compound, space group, system, experimental value, functional, result
CdZn2Te3, I-4m2, +4.5% shear deformation between [001] and [110], -, r2SCAN+D3(BJ)-ATM, lowest zone-center optical phonon frequency (negative if imaginary) 40.24 cm⁻¹
Cd3Se2Te, P3m1, +2% (0001) biaxial strain, -, DFT (PBEsol), lowest zone-center optical phonon frequency (negative if imaginary) 27.63 cm⁻¹
Al3Te4, Fd-3m, on the lattice of In3Te4, -, DFT (PBEsol), lowest zone-center optical phonon frequency (negative if imaginary) 55.83 cm⁻¹
ordered PtS0.5Te0.5, -, 2D slab, -, DFT (PBE), lowest zone-center optical phonon frequency (negative if imaginary) 94.38 cm⁻¹
alpha-quartz GeO2, P3121, -, "refractive index 1.735 (quartz), size of the birefringence 0.04 (hexagonal); GeO2 (P42/mnm): electronic permittivity 4.4 (along c)", DFT-LDA, "lowest zone-center optical phonon frequency (negative if imaginary) 123.1 cm⁻¹; orientationally averaged electronic relative permittivity εr,∞ 3.239; polarization-averaged long-wavelength refractive index 1.800; birefringence n∥ − n⊥ relative to the optic axis 0.033"
ZrSiO4, Cmmm, on the lattice of GeSiO4, -, DFT (PBE), lowest zone-center optical phonon frequency (negative if imaginary) -174.6 cm⁻¹
Zn2SSe, P-4m2, -1.5% uniaxial strain along [100], -, DFT (PBEsol), lowest zone-center optical phonon frequency (negative if imaginary) 69.02 cm⁻¹
ordered Ge0.125Si0.875, P-43m, -1.5% (001) biaxial strain, -, GFN1-xTB (tight binding), lowest zone-center optical phonon frequency (negative if imaginary) 95.12 cm⁻¹
Li2BiNbO6, R-3, -, -, SevenNet-l3i5 (machine-learned potential), lowest zone-center optical phonon frequency (negative if imaginary) 112.2 cm⁻¹
B4 magnesium monoxide, -, +3.38% shear deformation between [1-100] and [11-20], -, PET-OMAD-S (machine-learned potential), lowest zone-center optical phonon frequency (negative if imaginary) 179.6 cm⁻¹
Cs2GeCl6, Fm-3m, "-2.25% biaxial strain in the (001) plane, other dimensions held", "unstrained Cs2GeCl6 (I1_1, Fm-3m): refractive index 1.68 (at 589 nm)", DFT (PBEsol), "lowest zone-center optical phonon frequency (negative if imaginary) 54.30 cm⁻¹; orientationally averaged electronic relative permittivity εr,∞ 3.124; polarization-averaged long-wavelength refractive index 1.768"
Sb2Se2Te, R-3m, +3% (0001) biaxial strain, -, PET-OMAD-S+D3(BJ) (machine-learned potential), lowest zone-center optical phonon frequency (negative if imaginary) 61.49 cm⁻¹
PbGeCSi, R3m, -, -, revPBE, lowest zone-center optical phonon frequency (negative if imaginary) 36.77 cm⁻¹
ordered W0.5Mo0.5Se2, -, 2D slab, -, DFT (PBE), lowest zone-center optical phonon frequency (negative if imaginary) 99.85 cm⁻¹
TlSe-type thallium indium sulfide, -, +4.5% shear deformation between [001] and [100], -, DFT-LDA, lowest zone-center optical phonon frequency (negative if imaginary) 20.29 cm⁻¹
CoPd2Ni, Pmm2, -, -, EAM (force field), lowest zone-center optical phonon frequency (negative if imaginary) 107.0 cm⁻¹